DFT results

1. SnIn2AgAu2 in P-4m2, -0.75% biaxial strain in the (001) plane: r2SCAN volume 23 Å³/atom
2. InTlSe2O6F2 in Pm: LDA volume 15 Å³/atom
3. InHf2C MAX phase in P63/mmc, at 16 GPa: HSE06 volume 16 Å³/atom
4. Ru7Nb in P-6m2: r2SCAN volume 14 Å³/atom
5. Rb2KTeF in P4/mmm: r2SCAN volume 32 Å³/atom
6. TiAlSi in P3212: rSCAN volume 15 Å³/atom
7. CrMgO2 in P4/mmm: r2SCAN (remark: not the ground state) volume 10 Å³/atom
8. AlFrS2 in C2/c: MS1 volume 33 Å³/atom
9. CdHgZn2O4 in R3m: HSE06 volume 14 Å³/atom
10. Al2PtCo in P21: HSE06 volume 14 Å³/atom
11. Zn4PbSeTe4 in I4/mmm: rev-vdW-DF2 volume 26 Å³/atom
12. Ca2HfZrSbP3 in Pm, +1% biaxial strain in the (001) plane: HSE06 volume 23 Å³/atom
13. Y2S2Se in Immm: optB88-vdW volume 28 Å³/atom
14. PbClBr in P4/nmm: HSE06 volume 31 Å³/atom
15. V2CSn in R-3m: r²SCAN+SOC volume 14 Å³/atom
16. SnSi3Ge3C in Cm: r2SCAN volume 20 Å³/atom
17. Hg2MgSe3 in Cm: PET-OMat-S (machine-learned potential) volume 29 Å³/atom
18. InNdOSe2 in P4/nmm, at 1.5 GPa: BEEF-vdW volume 23 Å³/atom
19. Al4CdAs4S in R3m, +1% biaxial strain in the (10-10) plane: r2SCAN volume 24 Å³/atom
20. Ga2PN in P4/mmm, +2.4% biaxial strain in the (001) plane: PET-OMAD-S (machine-learned potential) volume 14 Å³/atom
21. Nb2VTiN2 in Imm2: r²SCAN+SOC volume 13 Å³/atom
22. NbLaO4 in I41/a, -1.5% uniaxial strain along [001]: PBEsol volume 14 Å³/atom; vs lab value: unstrained NbLaO4 (C2/c): volume = 13.95 Å³/atom (diffraction)
23. SrCO3 in R3m, -1.5% biaxial strain in the (11-20) plane: r2SCAN volume 13 Å³/atom; vs lab value: unstrained SrCO3 (Pnma): volume = 12.95 Å³/atom (diffraction)
24. Sr2KO6I in R-3, -1.5% biaxial strain in the (11-20) plane: LDA (remark: doubtful: the cells may differ in a second way, such as a distortion that only some of them made, so their differences needn't come from the stated change) volume 15 Å³/atom